First-principles data

We ran DFT-PBEsol on ordered Si1.5Ge1.5N4 (space group R3) (+1.5% uniaxial strain along [0001]) and found that its theoretical band gap is 2.8 eV. We ran DFT-r2SCAN on RuCu2Al6 (space group I4/mmm) and found that its lattice constant a is 4.064 Å, its lattice constant c is 17.57 Å, its density is 4.465 g/cm³, its mean distance to the nearest neighbour is 2.492 Å, its shortest distance from Al to its first shell of neighbours is 2.473 Å and its longest distance from Al to its first shell of neighbours is 2.534 Å. When TiSiO4 (space group P2) (-0.8% uniaxial strain along [010]) is calculated with DFT-PBEsol, the volume is 16 Å³/atom. We ran EAM (force field) on B2 CoFe (at 3 GPa) (remark: without LO-TO splitting) and found that its top optical phonon is 298 cm-1. We ran DFT (LDA) on ordered PbSe0.2Te0.8 (space group R-3m) (-4.5% uniaxial strain along [11-20]) and found that its volume is 30 Å³/atom. When Si5GeN8 (space group Pm) (-0.75% biaxial strain in the (001) plane) is calculated with GFN1-xTB (tight binding), the volume is 11 Å³/atom. We ran DFT-r2SCAN on FeCoAs2O8 (space group C2) and found that its largest spin moment on one atom is 4.100 μB. Experimentally, WO2 (monoclinic, P21/c) has a formation enthalpy of -589.5 kJ/mol (298 K). We ran RPBE on rutile-type tungsten dioxide and found that its energy of formation is -1.7 eV/atom. When SbB2N3 (space group Cmcm) (on the lattice of AlB2N3) is calculated with DFT (LDA), the density of states within about 0.4 eV of the Fermi level is 0.181 states/eV per atom. We ran DFT-r2SCAN on AgMnSi (space group F-43m) and found that its volume is 18 Å³/atom. Experiment gives unstrained Zr0.5Ti0.5O2 (alloy, Pbcn) a band gap of 3.65 eV (diffuse reflectance at room temperature). When ordered Zr0.5Ti0.5O2 (space group Cmmm) (-0.8% biaxial strain in the (100) plane) is calculated with GW (G₀W₀@PBEsol), the theoretical band gap is 3.6 eV. When In2Ga2PSb3 (space group P3m1) is calculated with DFT-PBEsol, the lattice constant a is 4.339 Å, the lattice constant c is 14.32 Å, the density is 5.441 g/cm³ and the mean distance to the nearest neighbour is 2.591 Å. When Ni4SiGe3 (space group P21/m) (-0.8% biaxial strain in the (010) plane) is calculated with PET-OMat-S (machine-learned potential), the volume is 13 Å³/atom. When ordered Rb0.4K0.6Cl (space group C2/m) (-1.2% biaxial strain in the (010) plane) is calculated with DFT-PBEsol, the mean electron mass is 0.37 m_e. When B2NAs (space group P-6m2) is calculated with PBE0, the theoretical band gap is 0.0 eV. When Pb2ZrSnO6 (space group Amm2) (-0.75% biaxial strain in the (100) plane) is calculated with DFT-PBEsol, the volume is 14 Å³/atom.